Calculated properties

- tetragonal KTaO₃ (potassium tantalate) (P4/mmm), neutral O vacancy (site 1 of 2), (001)-oriented, in-plane biaxial strain of -1%, supercell size 30 atoms: HSE03 calculated largest spacing between adjacent energy levels near the Fermi level 2.812 eV, calculated energy of the lowest unoccupied state relative to the highest occupied state 0.000 eV; vs measured: undoped KTaO3 (Pm-3m): band gap = 3.5 eV (powder, diffuse reflectance)
- GeSi3 (P21/m), neutral Ge vacancy (next to 3 Ge and 1 Si), 32-atom cell: GGA-PBE mean outward NN displacement Δr around the defect -0.091 Å, largest displacement of a host atom 0.426 Å
- MgZnTe2 (P3m1), neutral Te vacancy (next to 4 Zn), 32-atom cell: HSE06@PBE calculated largest spacing between adjacent energy levels near the Fermi level 1.676 eV, calculated energy of the lowest unoccupied state relative to the highest occupied state 1.676 eV
- orthorhombic Fe₄SeTe₃ (Amm2), sheet, 2L: PBE+D3(BJ) magnetic moment 0.98 μ_B/atom
- MgGeSn2O6 (R3): MACE-MPA-0 (machine-learned potential) mean atomic volume 12.7 Å³/atom
- triclinic NbTaAl₂N₄O₂ (P1), neutral Al vacancy (site 1 of 2), supercell size: 30 atoms, reference: pure elements: r²SCAN+D3(BJ)-ATM (remark: doubtful: it includes the strain energy of another functional's geometry) formation enthalpy 11.05 eV
- Co3NiSi8 (Cmmm), neutral Co vacancy (site 2 of 2), 24-atom cell: GGA-PBE density of states within about 0.4 eV of the Fermi energy 0.281 states/eV per atom
- NaBiSeTe (R3m), (11-20) surface, 6.5 Å film: GGA-PBE conduction band minimum below the vacuum level 3.98 eV
- Au (gold), (111) surface plane, 4.7 Å slab: MACE-MPA-0 (machine-learned potential) surface energy per unit area 0.70 J/m^2; vs measured: Au (Fm-3m): mean surface energy = 1.35 J/m²
- tetragonal indium gallium nitride (InGa₂N₃) (I4̄m2), Ga-site Sn, 1 in every 10, with +2% equibiaxial strain parallel to (001) in the ordered crystal's frame: r²SCAN (remark: doubtful: it includes the strain energy of another functional's geometry) substitutional energy 2.08 eV
- trigonal AlIn₂As₂Sb (P3m1): PBE+D3(BJ) formation enthalpy -0.14 eV per atom
- monoclinic yttrium scandium aluminum nitride (YScAl₄N₆) (Pm): PET-MAD-S 1.6 (machine-learned potential) incompressibility 140 GPa
- (111)-oriented cuprite cuprous oxide surface, 4.9 Å slab: PET-OMat-S+D3(BJ) (machine-learned potential) surface energy per unit area 1.19 J/m^2
- WMo2Ni2 (C2/m), (100) surface, 4.0 Å film: GGA-PBE surface energy per unit area 2.56 J/m^2
- (110)-oriented tetragonal Sr-Pd-Cd-Ga compound SrPdCdGa₂ surface (P4/nmm), 6.6 Å slab: GGA-PBEsol (remark: doubtful) density of states within about 0.2 eV of the Fermi energy 0.557 states/eV per atom
- CrB-type niobium monoboride (Cmcm): GGA-PBEsol density of states within about 0.4 eV of the Fermi energy 0.236 states/eV per atom
- (001)-oriented tetragonal GeSiO₄ surface (P4̄2₁m), 16.7 Å slab: GGA-PBEsol surface energy per unit area 2.60 J/m^2
- rhombohedral Al₂NP (R3m): MACE-MPA-0 (machine-learned potential) G_VRH 53.11 GPa, polycrystalline Young's modulus (Hill) 137.8 GPa, c11 174.6 GPa, c12 76.63 GPa, c13 67.11 GPa, c33 262.1 GPa
- tetragonal Mn-Fe-Co compound MnFe₆Co (P4/mmm), Co-site Ir, site fraction 1/4: AM05 density of states within about 0.4 eV of the Fermi energy 1.040 states/eV per atom, degree of spin polarisation around E_F 24.77 %, total magnetization of the cell 67.69 Bohr magnetons, maximum local spin moment 2.358 Bohr magnetons
- orthorhombic strontium palladium platinum arsenide (SrPdPtAs₂) (Cmme): GGA-PBE density of states within about 0.4 eV of the Fermi energy 0.484 states/eV per atom
- trigonal magnesium cadmium chloride (MgCd₂Cl₆) (P3̄1m): HSE06@PBE calculated bandgap 5.11 eV
- cubic vanadium cobalt silicide (VCoSi) (F4̄3m), (110) surface plane, 11.5 Å slab: GGA-PBEsol workfunction 4.22 eV
- WMoS2Se2 (Cm), sheet, 5 layers: r²SCAN conduction band minimum below the vacuum level 4.16 eV
- trigonal cadmium mercury sulfide (CdHgS₂) (P3m1), S-site As (next to 1 Cd and 3 Hg), site fraction 1/18: B3LYP total magnetization of the cell 1 Bohr magnetons, maximum local spin moment 0.165 Bohr magnetons
- (112̄0)-oriented ferroelectric lithium tantalate surface, 10.3 Å slab: GGA-PBEsol valence band maximum below the vacuum level 6.84 eV
- monoclinic Tl₃AsSe₂S (Cm): GGA-PBE mean atomic volume 31.2 Å³/atom
- (110)-oriented CsCl-type CoFe surface, 16.1 Å slab: GGA-PBE nearest-neighbor distance averaged over all atoms 2.439 Å, slab thickness between the outermost nuclei 14.17 Å, minimum atomic pair distance r_min 2.362 Å
- Cu (copper), (110) surface plane, 6.3 Å slab: GGA-PBE workfunction 4.22 eV; vs measured: work function = 4.7 eV (fcc, (110) face)
- Mg4Se3Te (Cm), (010) surface, 8.6 Å film: HSE06+D3(BJ) calculated bandgap 3.55 eV
- rhombohedral GeBi₂Se₂Te₂ (R3m), sheet, 1 monolayer: HSEsol calculated bandgap 0.88 eV
- orthorhombic potassium rubidium nickel oxide (KRbNiO₂) (Cmcm): GGA-PBE average distance between K and its 5 nearest neighbours 2.905 Å
- MnBi (P63/mmc), (11-20) surface, 6.2 Å film: LDA magnetic moment 1.73 μ_B/atom